Calculated properties

## GaGe (space group F-43m)
r2SCAN results
net moment: 0.00 μB/atom

## InSbSeS2 (space group #62)
r2SCAN+rVV10 results
energy of formation: -0.54 eV/atom

## Al9Co2Sr(10-10) (space group #191), no spin
r2SCAN results
work function: 3.58 eV

## 27R-carborundum
r2SCAN results
largest coupling of a longitudinal thickness vibration: 0.0 %
largest longitudinal piezoelectric strain coefficient: 0.2 pC/N
largest longitudinal piezoelectric stress coefficient: 0.09 C/m²
largest transverse coefficient e31,f of a clamped film: 0.04 C/m²
largest longitudinal piezoelectric voltage coefficient: 1.9 mV m/N
largest harvesting figure e31,f²/ε: 0.0 GPa

## dibismuth tritelluride (Bi2Te3) (space group #70), temperature: 600, bands: hse06, doping: 19
Boltzmann transport at a constant relaxation time (r2SCAN's bands fitted to HSE06's, without spin-orbit coupling) results
Seebeck coefficient with 10¹⁹ holes per cm³ at 600 K from the bands alone: 414 μV/K
conductivity mass with 10¹⁹ holes per cm³ at 600 K: 1.03 mₑ
complexity factor with 10¹⁹ holes per cm³ at 600 K: 1.4
peak power factor with holes at 600 K for 10 fs: 29.0 μW/(cm K²)
peak power factor with holes at 600 K for 10 fs along the best axis: 35.6 μW/(cm K²)
ratio of the best axis's peak power factor with holes at 600 K to the worst axis's at that doping: 1.5

## Zr2ScMgN4 (space group #119)
r2SCAN results
density: 5.55 g/cm³
energy above competing phases: 5 meV/atom
cohesive energy: 6.39 eV/atom
states at Fermi level: 0.16 per eV per atom

## Ni4MnDy (space group #216)
r2SCAN results
bulk modulus: 149 GPa

## Ho3Zr2Al4 (space group P63/mcm)
r2SCAN results
remark: 4f moments left out
largest atomic moment: 0.65 μB
magnetisation: 0.17 T
size of the spin polarisation at Fermi level: 9 %
lead of parallel spins over the best other order: 28 meV per magnetic atom

## Zn4SbPI2 (space group #121), temperature: 900, bands: hse06, carriers: electrons, doping: 19
AMSET without the carriers' screening of phonons (r2SCAN's bands fitted to HSE06's, with spin-orbit coupling) results
Seebeck coefficient with 10¹⁹ electrons per cm³ at 900 K by AMSET: -325 μV/K
peak power factor with electrons at 900 K by AMSET: 10.4 μW/(cm K²)
peak power factor with electrons at 900 K by AMSET along the best axis: 10.4 μW/(cm K²)
ratio of the best axis's peak power factor with electrons at 900 K by AMSET to the worst axis's at that doping: 1.0
peak figure of merit with electrons at 900 K for an assumed lattice: 0.43

## Hg2TlBi2 (space group I4/mmm), (105) surface
r2SCAN+rVV10 results
surface energy: 0.44 J/m2

## IrZnTe (space group #216)
r2SCAN+rVV10 results
energy of formation: -0.09 eV/atom

## BiDy2PrCs4S8(100) (space group #12)
r2SCAN results
surface energy: 0.33 J/m2

## magnesium heptaboride (MgB7) (space group #74)
MPB, on r2SCAN with the gap of HSE06 results
least pitch of two waveguides at 1550 nm: 1257 nm

## TiMnGeO5 (space group #2)
HSE06, on the structure from r2SCAN+U results
electronic permittivity: 4.16

## CuB3SeS3(100) (space group #12)
r2SCAN results
ionization energy: 5.32 eV

## Be2GeO4 (space group Pnma), temperature: 300
r2SCAN results
lattice thermal conductivity along c at 300 K by the Boltzmann equation in r2SCAN: 53.92 W/(m K)
rise in the lattice thermal conductivity in r2SCAN at 300 K with one isotope of each element: 7.4 %

## perovskite lanthanum tungsten nitride, temperature: 600, bands: hse06, carriers: holes, doping: 19
r2SCAN's bands fitted to HSE06's (with spin-orbit coupling) results
band gap of the bands used, in HSE06 with spin-orbit coupling: 1.91 eV

## magnesium monoxide (MgO) (space group #225), temperature: 300
PBEsol results
lattice thermal conductivity in its best direction at 300 K by the Boltzmann equation in PBEsol: 53.64 W/(m K)
mean lattice thermal conductivity with one isotope of each element at 300 K by the Boltzmann equation in PBEsol: 60.82 W/(m K)
share of the heat-carrying phonons' scattering that is by four-phonon collisions at 300 K by the Boltzmann equation in PBEsol: 11.5 %
free path beyond which half of the heat is carried at 300 K by the Boltzmann equation in PBEsol: 38.0 nm
lattice thermal conductivity along a at 300 K by the Boltzmann equation in PBEsol: 53.64 W/(m K)
lattice thermal conductivity along b at 300 K by the Boltzmann equation in PBEsol: 53.64 W/(m K)
expt.: thermal conductivity 60 W/(m K) (295 K)

## Sc3AsSe3 (space group Pm-3m), temperature: 300
Boltzmann equation in the hybrid HSE06 results
mean lattice thermal conductivity at 300 K by the Boltzmann equation in HSE06: 6.99 W/(m K)
lattice thermal conductivity in its worst direction at 300 K by the Boltzmann equation in HSE06: 6.99 W/(m K)
ratio of the best direction's lattice thermal conductivity to the worst's at 300 K by the Boltzmann equation in HSE06: 1.00
mean width of the phonons, as a share of their frequency, at 300 K by the Boltzmann equation in HSE06: 1.71 %
share of the lattice thermal conductivity that is tunnelling between modes at 300 K by the Boltzmann equation in HSE06: 3.90 %

## GaIn3SeS3 (space group #6)
r2SCAN+rVV10 results
net moment: 0.00 μB/atom

## Cu3KSe2 (space group #164)
HSE06 results
calculated least direct gap: 2.45 eV

## Pt3Ca2O8 (space group #166)
r2SCAN results
mean linear thermal expansion at 300 K in the full quasi-harmonic approximation by r2SCAN: 4.9 10⁻⁶/K
share of the positive part of the expansion at 300 K that modes with a negative Grüneisen parameter cancel, by r2SCAN: 6 %
ratio of the lattice thermal conductivity to the linear expansion at 300 K in r2SCAN: 5.55 MW/m

## Zr5Mo (space group C2/m), (001) surface
r2SCAN results
surface energy: 1.78 J/m2

## AlSc4B6 (space group #65)
r2SCAN results
energy of formation: -0.80 eV/atom